First-principles data

monoclinic NaBiHf$_{2}$O$_{6}$ (C2/m) by MACE-MPA-0 (machine-learned potential) => volume 17.6 Å³/atom
EuNi4Sb2 (I4/mcm) by PBEsol => volume 16.1 Å³/atom
CdBi2S4 (R-3m), +1.5% uniaxial strain along [1-100] by rev-vdW-DF2 => volume 24.5 Å³/atom
hexagonal Ga$_{2}$Se$_{3}$ (P6$_{1}$), -0.5% equibiaxial strain in (10$\bar{1}$0) by PBEsol => volume 24.5 Å³/atom; vs expt.: unstrained Ga2Se3 (Cc): volume 24.56 Å³/atom (diffraction)
Ba2PbScTi2O9 (P-3m1) by LDA => volume 12.5 Å³/atom
C (R-3m), +1% uniaxial strain along [0001] by GFN1-xTB (tight binding) => volume 8.7 Å³/atom; vs expt.: unstrained C (Fd-3m): volume 5.67 Å³/atom (293 K, diffraction)
Ga5N3As2 (Cm) by SOGGA => volume 15.0 Å³/atom
triclinic C$_{20}$H$_{17}$N$_{3}$O$_{3}$ (P1), P = 2 GPa by rVV10 => volume 8.6 Å³/atom; vs expt.: C20H17N3O3 (P1) at ambient pressure: volume 10.45 Å³/atom (293 K, diffraction)
orthorhombic Li$_{2}$HgSiSe$_{4}$ (Fmm2) by HSE06 => volume 24.0 Å³/atom
monoclinic C$_{2}$H$_{7}$NS (Cc) by rVV10 => volume 9.5 Å³/atom; vs expt.: volume 9.54 Å³/atom (193 K, diffraction)
Ge2TeS3 (C2), +1% uniaxial strain along [010] by PBEsol => volume 26.4 Å³/atom
orthorhombic YRuPt (Imma) by r2SCAN => volume 18.1 Å³/atom
orthorhombic AsOF (Pnma) by r2SCAN+D3(BJ) => volume 14.1 Å³/atom
monoclinic C$_{2}$H$_{6}$Zn (P2$_{1}$/c), P = 4 GPa by MACE-MPA-0+D3(BJ) (machine-learned potential) (remark: doubtful: it relaxed to a cell whose proportions differ from the given one's by over 8%) => volume 8.5 Å³/atom
Ru3PtPdNi7 (Pmmm) by PBEsol => volume 11.9 Å³/atom
tetragonal Cd$_{2}$MgS$_{3}$ (I4/mmm) by PBEsol => volume 19.1 Å³/atom
hexagonal Sc$_{6}$CoSe$_{2}$ (P$\bar{6}$2m) by mBEEF => volume 19.7 Å³/atom
CoFe6 (R-3m) by EAM (force field) => volume 11.7 Å³/atom
triclinic MgLiCuSnSTe$_{3}$ (P1) by LDA => volume 27.1 Å³/atom
Ga8N4As3Sb (P3m1) by PET-OMAD-S (machine-learned potential) => volume 17.1 Å³/atom
tetragonal Nb$_{3}$WMo$_{4}$ (P4/mmm) by r2SCAN => volume 16.4 Å³/atom
Cd4Mg3ZnS2Te6 (Cm) by r2SCAN => volume 31.0 Å³/atom
Li9NTe3 (Pm-3m) by LAK => volume 17.9 Å³/atom
tetragonal BaZnSb$_{2}$ (P4/nmm), +2.4% equibiaxial strain in (001) by PET-OMAD-S (machine-learned potential) => volume 29.6 Å³/atom